ErMn6Sn6 (P6/mmm): calculated and measured properties

Lattice constant c
- calculated, DFT-PBE: 8.972 Å
- measured: 9.007 Å

Lattice constant a
- calculated, DFT-PBE: 5.443 Å
- measured: 5.52 Å
- measured: 5.493 Å (hexagonal, ferrimagnetic, single crystal, 5 K, single-crystal neutron diffraction)